We ran LDA on Sn4SiGe5 (Imm2, orthorhombic) and found that its mean density of states in a window of roughly ±0.2 eV centred on EF is 0.055 states/eV per atom.

We ran revPBE on ScCl2 (Fm-3m, cubic) and found that its mean density of states in a window of roughly ±0.2 eV centred on EF is 1.823 states/eV per atom and its mean Fermi speed is 1.236 10⁵ m/s.

We ran PW91 on an isolated sheet of NbNI and found that its mean density of states in a window of roughly ±0.2 eV centred on EF is 0.850 states/eV per atom.

We ran GGA-PBE on SiGe (P63/mmc) and found that its mean density of states in a window of roughly ±0.2 eV centred on EF is 0.371 states/eV per atom, its Voigt–Reuss–Hill shear modulus is 26.68 GPa, its VRH-averaged elastic modulus E is 71.21 GPa, its total energy with respect to the Pmma structure is 331.7 meV atom⁻¹, its VRH Poisson's ratio is 0.334 and its longitudinal sound velocity vl (polycrystalline) is 4.849 km s⁻¹.

When Y4LaAs5 (R-3m, rhombohedral) is calculated with GGA-PBE, the mean density of states in a window of roughly ±0.2 eV centred on EF is 0.118 states/eV per atom.

When Si4C3Ge (Cm, monoclinic) (+3.6% shear strain between [100] and [010]) is calculated with GGA-PBEsol, the mean density of states in a window of roughly ±0.2 eV centred on EF is 0.145 states/eV per atom.

We ran GGA-PBEsol on Cr2Te3 (R-3, rhombohedral) and found that its mean density of states in a window of roughly ±0.2 eV centred on EF is 0.310 states/eV per atom, its DOS spin polarization near EF is 82.33 % and its largest local spin magnetic moment μ_spin is 3.149 Bohr magnetons. In experiments on Cr2Te3 (P-31c), the ordered moment is 2.78 μB (for Cr, the largest of three Cr sites, by neutron scattering, on a single crystal).

When Ti4HCl (P2/m, monoclinic) is calculated with GGA-PBEsol, the mean density of states in a window of roughly ±0.2 eV centred on EF is 0.952 states/eV per atom.